{"compound": "cubic NiAl (nickel monoaluminide)", "space_group": "Pm-3m", "system": "(110) surface, unreconstructed", "method": "RPBE on rescaled PBEsol geometries", "remark": "not checked against measurements", "work function [eV]": 4.63, "experiment": "work function = 4.8 eV (single crystal, (110) face)"}
{"compound": "atomic H adsorbed on hydroxylated monoclinic ZrO2(-111), with 2.3 terminal OH, 2.3 bridging OH and 2.3 H2O per nm²", "system": "coverage 0.75 per nm²", "method": "r²SCAN+rVV10", "deformation energy of the surface [eV]": 1.11, "interaction energy of the deformed adsorbate and surface [eV]": -1.99, "nonlocal dispersion term of the adsorption energy [eV]": -0.05, "zero-point energy change on adsorption [eV]": 0.30, "highest harmonic wavenumber of the adsorbate [cm-1]": 3575}
{"compound": "Al(CH3)F* dissociation to AlF* + CH3* on Al3Ti(110)-Al", "method": "RPBE//rev-vdW-DF2", "remark": "the top lies below the separated reactants or products", "activation barrier from the adsorbed reactant [eV]": 0.53}
{"compound": "Al0.67Sc0.33N in the flat-layer P6_3/mmc-type hexagonal structure (planarity imposed), 12.5% of cation sites occupied by Lu", "system": "stress-free, one quasi-random Al26Sc16Lu6N48 cell", "method": "r²SCAN+rVV10", "volume per cation site [Å³]": 23.25, "c/a ratio": 1.255}
{"compound": "a-In–Ga–Zn–O with cation ratio In:Ga:Zn = 1:1:4", "system": "In atom (bonded to 5 O; 3.87 Å from the defect) at interstitial H (charge +1; as a hydroxyl; nearest metals Ga at 2.5 Å, Zn at 2.5 Å, Zn at 2.5 Å, Zn at 2.6 Å and Zn at 2.9 Å)", "method": "r²SCAN", "remark": "such values missed their lab check, which had only other elements; a learned potential made the glass", "quadrupole coupling C_Q of ¹¹⁵In [MHz]": 247, "field-gradient asymmetry η": 0.51}
{"compound": "amorphous InGaZnO4 with 6.9 OH groups/nm²", "system": "surface Ga atom (bonded to 4 O, and to N of the adsorbate; 0.8 Å below the adsorbate-free surface's top heavy atom; one of 2 alike) beside intact adsorbed ZrCp(NMe2)3, coverage 0.86 per nm²", "method": "HSE06 ΔSCF on r²SCAN+rVV10 geometries", "remark": "its lab check passed, but had no case like this; one small patch, and a learned potential made the glass; the surface is metastable, as it has a lower form; its calibration, in a metal, may not carry over; at best metastable, as a reacted form is lower", "core-level Ga 2p3/2 binding energy (from the vacuum level of the adsorbate-free surface, calibrated to one measured line) [eV]": 1122.09}
{"compound": "borophosphosilicate glass with three B and two P to 14 Si (modelled as Si28B6P4O75)", "system": "reaction P=O + H2O → P(OH)-OH of one molecule with one P=O bond, at one 1.45 Å bond picked as typical, with the attacked P bonded to O at 1.45, O at 1.57, O at 1.57 and O at 1.58 Å, and the double bond's O to P at 1.45 Å, the 2nd of 2 such", "method": "transition-state theory on r²SCAN+rVV10", "remark": "not checked against measurements; the glass is a bond-switching model; no tunnelling or back reaction", "log10 of the prefactor in s⁻¹ (including the zero-point term, 25 °C)": 13.6, "log10 of the rate constant in s⁻¹ (once the molecule is beside the bond, 400 °C)": -0.1, "log10 of the rate per bond in s⁻¹ (in equilibrium with the gas at 1 bar, 400 °C)": -1.5, "log10 of the prefactor in s⁻¹ (including the zero-point term, 400 °C)": 12.6, "log10 of the rate constant in s⁻¹ (once the molecule is beside the bond, 900 °C)": 5.0, "log10 of the rate per bond in s⁻¹ (in equilibrium with the gas at 1 bar, 900 °C)": 1.5}
{"compound": "bare Mo(110)", "system": "O atom (in C5H13O2Si; bonded to C and Si, and to 2 Mo of the surface) of reacted Si(nPr)(OMe)3 (split into C5H13O2Si (on Mo) and CH3O (on Mo)), coverage 0.65 per nm²", "method": "RPBE ΔSCF on r²SCAN+rVV10 geometries", "remark": "not checked against measurements; other products may be lower", "core-level O 1s binding-energy shift (relative to O bonded to C and Si in gaseous Si(nPr)(OMe)3, after adding the adsorbate-free surface's work function) [eV]": -0.41}